Computed values

cubic RhLi₇ (Fm3̄m, No. 225) | DFT-PBEsol (remark: without LO-TO splitting) | highest zone-center phonon frequency: 479 cm⁻¹
sulvanite-type Cu3NbTe4 (P-43m) | hybrid DFT (HSE06) (remark: doubtful) | computed band gap: 0.42 eV
rhombohedral ZnGd₃O (R3̄m, No. 166) | DFT-PBEsol | formation energy: -1.31 eV per atom
monoclinic Mg₄Ag₂Au₄InHg (P2/m, No. 10) | hybrid DFT (HSE06) | density of states within about 0.4 eV of the Fermi level: 0.222 states/eV per atom
trigonal NbWZr₂S₈ (P3m1, No. 156), 0.5 GPa | HSE06+D3(BJ) | density of states within about 0.4 eV of the Fermi level: 0.223 states/eV per atom
monoclinic Ag₂SiSe₃ (Cc, No. 9), 3 GPa | hybrid DFT (HSE06) | computed smallest direct gap: 2.303 eV
rhombohedral RbSbSeTe (R3m, No. 160) | DFT-PBEsol | computed smallest direct gap: 1.269 eV
monoclinic Y₅ScNi₂Zn₄ (C2/m, No. 12), +2% equibiaxial strain in (001) | hybrid DFT (HSE06) | density of states within about 0.4 eV of the Fermi level: 0.533 states/eV per atom | energy relative to the unstrained cell: 6.532 meV/atom | mean in-plane stress, positive in tension: 2.477 GPa
monoclinic TlFeSe₂ (C2/m, No. 12), -1% strain applied along the [010] axis | DFT (r2SCAN) (remark: not the ground state; doubtful) | lattice constant a: 12.04 Å | lattice constant b: 5.201 Å | lattice constant c: 7.080 Å | density: 7.104 g/cm³ | mean distance to the nearest neighbour: 2.463 Å | shortest distance from Tl to its first shell of neighbours: 3.137 Å [measured: TlFeSe2 (C2/m): a = 11.968, b = 5.48, c = 7.095 Å (powder X-ray diffraction, on the paper's own axes)]
NbCo6Al5 (Cmmm) | DFT (r2SCAN) (remark: doubtful) | shear modulus (Hill average): 105.0 GPa | Young's modulus (Hill average): 265.3 GPa | Poisson's ratio (Hill average): 0.264 | longitudinal speed of sound in a polycrystal: 6.971 km/s | transverse speed of sound in a polycrystal: 3.948 km/s | elastic Debye temperature: 571.8 K
trigonal RbNiO₆I (P312, No. 149) | hybrid DFT (HSE06) | volume: 15.2 Å³ per atom
orthorhombic Ba₂TaNbO₇ (Amm2, No. 38) | DFT (r2SCAN) | density: 6.760 g/cm³ | mean distance to the nearest neighbour: 2.065 Å | lattice constant a: 5.891 Å | lattice constant b: 4.049 Å | lattice constant c: 27.21 Å | mean distance from the Ba site to its first shell of neighbours: 2.794 Å
tetragonal Nb₅Mn₄Cu (P4/mmm, No. 123) | SOGGA (remark: doubtful: it includes the strain energy of another functional's geometry) | formation energy: -0.07 eV per atom
monoclinic Mg₂PbSnSe₄ (P2/m, No. 10), in the unit cell of Mg₂PbSnS₄ | hybrid DFT (HSE06) | computed smallest direct gap: 0.527 eV
trigonal GeIn₄STe₆ (P3̄m1, No. 164) | rev-vdW-DF2 | volume: 29.3 Å³ per atom
monoclinic C₆H₂I₄ (P2₁/c, No. 14) | HSE06+D3(BJ) | computed smallest direct gap: 3.523 eV | hole mass (harmonic mean over directions): 1.314 m_e